Simulation summary

| compound | space group | functional | volume per atom [A^3/atom] | experiment |
|---|---|---|---|---|
| GaScSb2 | R3m | r²SCAN+rVV10 | 26.9 | - |
| Mn2CaGeN4 | P21/c | DFT-r2SCAN | 11.6 | - |
| PuTh2La2 | R-3m | DFT-r2SCAN | 33.4 | - |
| W2ScN5 | P21/c | DFT-r2SCAN | 12.9 | - |
| InHgSr2 | Fm-3m | r²SCAN+rVV10 | 31.8 | - |
| Ti3O5 | Cm | r²SCAN+U | 11.8 | Ti3O5 (Cmcm): volume = 10.77 Å³/atom (diffraction) |
| Sc2YNdO6 | P42mc | DFT-r2SCAN | 12.7 | - |
| CuInO(AsO4) | P21/c | r²SCAN+rVV10 | 12.1 | - |
| TiCa4O5 | Cmcm | r²SCAN+U | 13.1 | - |
| Al2BN3 | Cmc21 | DFT-r2SCAN | 8.7 | - |
| Ga2Mg2O3 | P-3m1 | DFT-r2SCAN | 11.8 | - |
| MoSrO3 | P63/mmc | DFT-r2SCAN | 12.8 | - |